Simulation summary

tetragonal TiAgAl2 (space group No. 123), pressurized to 3 GPa by SevenNet-0 (machine-learned potential) -> average volume per atom 16 Å³ per atom
Ba2Zr2N3F3 (space group P-4m2) by GGA-PBEsol -> average volume per atom 16 Å³ per atom
CaTiO2S (space group P4/mmm) by MACE-MPA-0 (machine-learned potential) -> average volume per atom 15 Å³ per atom
rhombohedral Ru4GeSi3 (space group No. 146) by PET-OMAD-S+D3(BJ) (machine-learned potential) -> average volume per atom 13 Å³ per atom
rhombohedral Y2Pd2BiSb (space group No. 160) by PET-OMat-S (machine-learned potential) -> average volume per atom 25 Å³ per atom
HfTi4N5 (space group Immm), at 16 GPa by SevenNet-l3i5 (machine-learned potential) -> average volume per atom 10 Å³ per atom
monoclinic Y6ScInN8 (space group No. 12) by GGA-PBEsol -> average volume per atom 14 Å³ per atom
hexagonal InAlO3 (space group No. 194) by PET-MAD-S 1.6 (machine-learned potential) -> average volume per atom 11 Å³ per atom
tetragonal K2PbSnI6 (space group No. 123) by PET-MAD-S 1.6 (machine-learned potential) -> average volume per atom 49 Å³ per atom
rhombohedral Hf2Zr3O10 (space group No. 166), pressurized to 6 GPa by GGA-PBE -> average volume per atom 11 Å³ per atom
tetragonal tantalum diarsenide (TaAs2) (space group No. 139) by PBE+D3(BJ) -> average volume per atom 16 Å³ per atom
trigonal WNb2 (space group No. 164), (0001) plane strained biaxially by +1% by GGA-PBE -> average volume per atom 17 Å³ per atom
orthorhombic Sc3FeC4 (space group No. 71) by GGA-PBE -> average volume per atom 11 Å³ per atom [measured: volume = 11.16 Å³/atom (293 K, diffraction)]
half-Heusler LiMgP, -0.5% [110] uniaxial strain by PET-OMat-S (machine-learned potential) -> average volume per atom 18 Å³ per atom
chalcopyrite zinc silicon diarsenide by r2SCAN meta-GGA -> average volume per atom 21 Å³ per atom
h-tungstia (space group No. 191) by PET-MAD-S 1.6 (machine-learned potential) -> average volume per atom 15 Å³ per atom [measured: volume = 14.99 Å³/atom (diffraction)]
SrTiO3 (space group R3m) by MACE-MPA-0 (machine-learned potential) -> average volume per atom 12 Å³ per atom [measured: SrTiO3 (Pm-3m): volume = 11.91 Å³/atom (diffraction)]
orthorhombic Ag2ClBr (space group No. 38) by GGA-PBEsol -> average volume per atom 21 Å³ per atom
trigonal GeBi2Sb2Te7 (space group No. 156), (0001) plane strained biaxially by -3% by DFT-LDA -> average volume per atom 29 Å³ per atom
hexagonal DyFePt4 (space group No. 187) by PET-OMat-S (machine-learned potential) -> average volume per atom 18 Å³ per atom
trigonal SiGe (space group No. 156), +1.2% [11-20] uniaxial strain by PET-OMat-S (machine-learned potential) -> average volume per atom 22 Å³ per atom
tetragonal Li2FeNiO4 (space group No. 119) by SevenNet-0 (machine-learned potential) -> average volume per atom 9 Å³ per atom
orthorhombic TiWO5 (space group No. 38), +0.8% [010] uniaxial strain by DFT-LDA -> average volume per atom 13 Å³ per atom
orthorhombic HfTiN2 (space group No. 59), (001) plane strained biaxially by -2% by r2SCAN meta-GGA -> average volume per atom 10 Å³ per atom
NaCl-type lanthanum mononitride, +2.4% [001] uniaxial strain by DFT-LDA -> average volume per atom 18 Å³ per atom [measured: unstrained LaN (Fm-3m): volume = 18.62 Å³/atom (diffraction)]
C15 KBi2 by GGA-PBEsol -> average volume per atom 35 Å³ per atom
rhombohedral manganous sulfide (MnS) (space group No. 166) by PET-OMat-S (machine-learned potential) -> average volume per atom 15 Å³ per atom [measured: MnS (F-43m): volume = 21.95 Å³/atom (diffraction)]
rock-salt lead monotelluride by GFN1-xTB (tight binding) -> average volume per atom 30 Å³ per atom [measured: volume = 33.90 Å³/atom (diffraction)]
monoclinic Pt3PdSi4 (space group No. 6), +2% [100] uniaxial strain by GGA-PBE -> average volume per atom 15 Å³ per atom
orthorhombic CrAsP4 (space group No. 33) by GGA-PBE -> average volume per atom 16 Å³ per atom
In3AlP4 (space group Pm) by PET-OMat-S+D3(BJ) (machine-learned potential) -> average volume per atom 24 Å³ per atom
orthorhombic antimony sulfide bromide (SbSBr) (space group No. 62) by PET-MAD-S 1.6+D3(BJ) (machine-learned potential) -> average volume per atom 27 Å³ per atom [measured: volume = 26.01 Å³/atom (diffraction)]